Computed values

Calculations on W3CrO12 in Cm (P = 10 GPa) with HSE06 hybrid DFT yield a calculated band gap of 2.2 eV.
With MVS, we obtain for MgCr5Se8 in F-43m a calculated band gap of 0.0 eV.
With HISS, we obtain for Ta2Ni2Au in P4/mbm a calculated band gap of 0.0 eV.
Calculations on Mn2GeIn in P4/mmm with r2SCAN meta-GGA yield a calculated band gap of 0.0 eV.
Calculations on Cd2HgZn2Te5 in R3m with HSE12 yield a calculated band gap of 1.4 eV.
Calculations on C4Cl6 in R-3m (P = 4.5 GPa) with r2SCANh yield a calculated band gap of 4.7 eV.
Measurements on unstrained NiSi (Pnma) find a band gap of 0 eV (a metal, no gap). Calculations on MnP-type nickel monosilicide in Pnma (under +2.25% shear between [001] and [010]) with MS1 yield a calculated band gap of 0.0 eV.
Calculations on Sn3CdS2Se2 in R-3m with B3LYP yield a calculated band gap of 0.8 eV.